With DFT (r2SCAN), we obtain for Ba2GeSiP4 (P1) a net magnetization of 0.00 μB/atom.

Calculations on SrCaAu₂As₂ (#187) with r²SCAN+rVV10 yield a mass density of 8.04 g/cc, an E_hull (compound itself excluded from the hull) of 0 meV/atom, a cohesive energy per atom of 4.00 eV/atom and a DOS at E_F of 0.03 per eV per atom.

With r²SCAN with spin-orbit coupling, self-consistent, we obtain for NiTe (P4/nmm) a self-consistent r2SCAN magnetocrystalline anisotropy constant K of -0.13 MJ/m³ and a MCA energy per magnetic atom calculated self-consistently with r²SCAN of -0.035 meV.

With a learned potential, on a structure that the potential relaxed and DFT didn't, we obtain for RbFeO₂ (rubidium ferrite) (#138) a volume after relaxation with a machine-learning interatomic potential instead of DFT of 18.18 A^3/atom, a formation energy from a machine-learning potential on its own relaxed structure without DFT relaxation of -1.714 eV/atom and a ΔE_MLIP vs. competing phases (MLIP-relaxed, not DFT-relaxed) of 91 meV/atom. When RbFeO2 (Pbca) is measured, the volume is 16.86 Å³/atom (298 K, diffraction).

With r²SCAN+rVV10, we obtain for NbVS₃ (#187) an atomic volume of 16.8 A^3/atom.

With DFT (r2SCAN), we obtain for Mo₃B (#63) an atomic volume of 13.0 A^3/atom.

Calculations on BiCrGeO₅ (#14) with r²SCAN+U+rVV10 yield an atomic volume of 11.6 A^3/atom.

With HSE06+D3, we obtain for NbSeO4 (P1) a calculated lowest direct bandgap of 1.21 eV and a mass density of 4.25 g/cc.

With DFT (r2SCAN), we obtain for Ti2V11Al3 (Pm-3m) a bulk modulus of 141 GPa.

With DFT (r2SCAN), we obtain for NiPt (#141) a modulus of rigidity (G) of 77 GPa and an elastic modulus (E) of 209 GPa.

Calculations on HgGaAsTe (P3m1) with DFT (r2SCAN) yield a formation enthalpy of -0.21 eV/atom.

Calculations on CaHf(BO3)2 (R-3) with DFT (r2SCAN) yield a modulus of rigidity (G) of 62 GPa and an elastic modulus (E) of 159 GPa.